Computed values

## ScCo$_2$In (No. 225)
PBEsol+SOC results
calculated energy band gap: 0.00 eV

## Cd$_2$Zn$_2$STe$_3$ (No. 25)
hybrid DFT (HSE06) results
calculated energy band gap: 1.58 eV

## LiBSe$_2$ (No. 122)
r2SCAN+D3(BJ)-ATM results
calculated energy band gap: 2.36 eV

## FeRu$_3$Ga$_{12}$ (No. 38), (001) in-plane biaxial strain of +2.4%
hybrid DFT (HSE06) results
calculated energy band gap: 0.79 eV

## Ti3Pd5 (P4/mmm), +3% biaxial strain in the (001) plane, other dimensions held
hybrid DFT (HSE06) results
calculated energy band gap: 0.00 eV

## Rb$_2$WOCl$_5$ (No. 107), ε_[001] = +0.75%, uniaxial
hybrid DFT (HSE06) results
calculated energy band gap: 0.00 eV

## scheelite-type scandium vanadate
DFT-LDA results
calculated energy band gap: 2.35 eV
experiment: ScVO4 (I41/amd): optical gap 3.49 eV (77 K, lowest band of the luminescence excitation spectrum)

## GaBP$_2$ (No. 160)
optPBE-vdW results
calculated energy band gap: 0.64 eV

## Sr$_2$AlNbO$_6$ (strontium aluminum niobate) (No. 87)
DFT-LDA results
calculated energy band gap: 3.06 eV

## Ag₂AuTlTiTe₄ (P4̄2m)
DFT (r2SCAN) results
calculated energy band gap: 1.07 eV

## SrCoO$_6$Br (No. 149), ε_[0001] = +1%, uniaxial
DD-RSH-CAM results
calculated energy band gap: 4.69 eV

## Rb2CdHgSb2 (P-6m2)
SCAN results
calculated energy band gap: 0.00 eV

## SiO$_2$ (silicon dioxide) (No. 20), +1.2% [100]/[010] shear strain
DD-r2SCANH results
calculated energy band gap: 10.57 eV
experiment: unstrained SiO2 (phase not stated): band gap 9.0 eV (300 K)

## K$_2$BaCdBiSb (No. 24)
hybrid DFT (HSE06) results
calculated energy band gap: 0.62 eV

## RbLiCdO$_2$ (No. 12)
r2SCANh results
calculated energy band gap: 2.46 eV

## Zr$_2$Sb (No. 139)
hybrid DFT (HSE06) results
calculated energy band gap: 0.00 eV

## TaWRu$_4$Ag$_2$ (No. 12), cell parameters taken from TaWRu$_4$Ir$_2$
hybrid DFT (HSE06) results
calculated energy band gap: 0.00 eV

## Pb$_3$SnSe$_3$Te (No. 160)
HSEsol results
calculated energy band gap: 0.39 eV

## AuCrS₂ (R3̄m), +2% biaxial strain in the (10-10) plane
WC results
calculated energy band gap: 0.60 eV

## Bi$_2$O$_2$Se (bismuth oxyselenide) (No. 139)
TASK results
calculated energy band gap: 1.40 eV

## Nb$_4$Cu$_3$ (No. 191)
DFT-LDA results
calculated energy band gap: 0.00 eV

## ZrReSi (P-62m)
hybrid DFT (HSE06) results
calculated energy band gap: 0.00 eV

## AgScSe$_2$ (No. 122), cell parameters taken from AgInSe$_2$
DFT (r2SCAN) results
calculated energy band gap: 1.94 eV

## Pd$_2$Cu$_3$In (No. 189), cell parameters taken from Au$_2$Cu$_3$In
HISS results
calculated energy band gap: 0.00 eV